ZnGeO3 (Amm2), +1% axial strain in the [010] direction by HSEsol => calculated band gap 3.20 eV
Rh2AlSi2 (P-3m1), fixed Ni2AlSi2 cell by r2SCAN => average DOS within approximately ±0.2 eV of the Fermi level 0.177 states/eV per atom
LuZr4 (I4/m) by r2SCAN => mean atomic volume 24.2 Å^3/atom
NaCaAt3 (P63/mmc), at 3 GPa by PBEsol => mean atomic volume 38.6 Å^3/atom
SiP (C2/m), +3% axial strain in the [010] direction by r2SCAN+D3(BJ) => ΔE vs. the undeformed cell 8.696 meV atom⁻¹, σ_uniaxial (tensile > 0) 4.458 GPa
SrCaCdS3 (C2/c) by r2SCAN => hole conductivity effective mass (directional harmonic mean) 0.824 m_e, G_VRH 32.28 GPa, E_VRH 82.46 GPa, isotropic Poisson ratio (VRH) 0.277, speed of sound (longitudinal, polycrystalline) 5.158 km/s
Hf2Sn2O (P4/mmm) by LAK => mean atomic volume 20.1 Å^3/atom
RbC (Immm) by HSE06 => mean atomic volume 30.6 Å^3/atom
V2Al (Cmcm), +3% (010) biaxial strain by vdW-DF-cx => calculated band gap 0.00 eV
Mo3S2SeTe3 (Cm), at 6 GPa by SCAN+rVV10 => calculated direct band gap 0.917 eV
MgScSe2 (R-3m) by HSE06 => frequency of the lowest Γ-point optical mode (negative values denote imaginary frequencies) 131.8 cm^-1
SrSnS2 (P4/mmm) by HSE06 => elastic modulus C13 19.47 GPa, elastic modulus C33 127.2 GPa, elastic modulus C44 19.27 GPa, isotropic Poisson ratio (VRH) 0.263, speed of sound (longitudinal, polycrystalline) 4.731 km/s, polycrystalline shear wave velocity 2.683 km/s
Ga2AlAsS3 (Cm) by r2SCAN => E_f -0.83 eV atom⁻¹
NbW3 (P4/mmm) by LDA => mean atomic volume 15.7 Å^3/atom
NbTi (Cmmm), fixed NbAl cell by PBEsol => average DOS within approximately ±0.2 eV of the Fermi level 1.678 states/eV per atom, average Fermi velocity 3.587 10⁵ m/s, direction-averaged ω_p 6.827 eV, ρ_0λ averaged over transport directions 4.719 10⁻¹⁶ Ω m²
Rb2MnI5Br (I4mm) by HSE03 => calculated band gap 0.00 eV
WCo5 (P-62m) by EAM (force field) (remark: without LO-TO splitting) => highest phonon wavenumber at q = 0 (without LO–TO splitting) 308 cm^-1
AgCuPbSiTe4 (I-4) by HSE06 => mean atomic volume 31.9 Å^3/atom
CdHgSTe (Cm), [010], [001] shear strain component = +2.4% by HSE12 => calculated band gap 0.91 eV
ZnTlAlSeTe3 (P1) by AM05 => calculated band gap 0.25 eV
ScNbFe4 (F-43m) by PBEsol+SOC => net spin moment 1.00 μ_B/atom [expt.: Sc0.5Nb0.5Fe2 (alloy, P63/mmc): saturation moment per atom = 0.1433 μB (4 K, magnetometry)]
Na2Se5 (C2/m), on the lattice of Na2Te5 by HSE06 => calculated direct band gap 1.346 eV
TiVSi2 (Pmn21) by PBEsol => calculated band gap 0.00 eV
RbCl2F (P4/mmm) by B3LYP (remark: without LO-TO splitting) => highest phonon wavenumber at q = 0 (without LO–TO splitting) 465 cm^-1